First-principles data

SrGaSiH (space group No. 156) by DFT-r2SCAN => calculated band gap 0.70 eV
BaMgZnCl6 (space group No. 7) by a hybrid's calculation of manganese's light (HSE06 ΔSCF on r2SCAN+U's structure, scaled to measurement) => energy of Mn²⁺'s emission 1.93 eV